DFT results

Within optB86b-vdW, TlCuSe2 (space group I-42d) is found to have an E_f of -0.18 eV per atom. Experiment gives TlCuSe2 (I-42d) a formation enthalpy of -97.91 kJ/mol (298 K, EMF with Cu4RbCl3I2 solid electrolyte).

kyawthuite (BiSbO4) was studied in HSE06, corrected for spin-orbit coupling, where its E_f equals -1.25 eV per atom.

Within vdW-DF3-opt2, HgSb4S8 (space group C2/c) is found to have a mean atomic volume of 23.8 A^3/atom. Measurements on HgSb4S8 (C2/c) find a volume of 24.06 Å³/atom (diffraction).

1T-TiTe2 was studied in r2SCAN+rVV10, corrected for spin-orbit coupling, where its E_f equals -0.83 eV per atom. In experiments on it, the formation enthalpy is -50.9 kcal/mol.

triclinic MoZnO4 was studied in PBE+D3 (remark: D3 may have made this false), where its high-frequency dielectric constant ε∞ equals 3.74.

Within HSE06 with spin-orbit coupling, C (space group Fd-3m, cubic) (r2SCAN-optimized structure) is found to have a calculated smallest direct band-gap energy Eg,dir of 6.98 eV. Experimentally, it has a smallest direct gap of 7.3 eV (diamond, Γ25'v to Γ15c).

Within PET-OMATPES (a learned potential that was trained on r2SCAN), at its own relaxed structure and not DFT's, orthorhombic YF3 (space group Pnma) is found to have an E_f of -4.50 eV per atom. As measured, it has a formation enthalpy of -1718 kJ/mol (orthorhombic).

Er3Al5O12 (space group Ia-3d) was studied in LAK, where its E_f equals -3.58 eV per atom.

InF3 (space group R-3c, rhombohedral) was studied in vdW-DF3-opt2, where its mean atomic volume equals 14.4 A^3/atom. As measured, it has a volume of 15.19 Å³/atom (diffraction).

Within vdW-DF-cx, FeI2 (space group P-3m1, trigonal) is found to have a local spin moment on Fe of 3.39 μB. Experimentally, it has an ordered moment of 3.7 μB (for Fe).

K2EuGeSe5 (space group P21/c) was studied in AM05 (remark: in its own antiferromagnetic order), where its total magnetic moment per atom equals 0.00 μB per atom.

lacunar spinel V4AlS8 (space group F-43m, cubic) was studied in RPBE, where its lattice parameter a equals 9.833 Å. In the lab, V4AlS8 (F-43m) shows a = 9.656 Å (X-ray powder diffraction).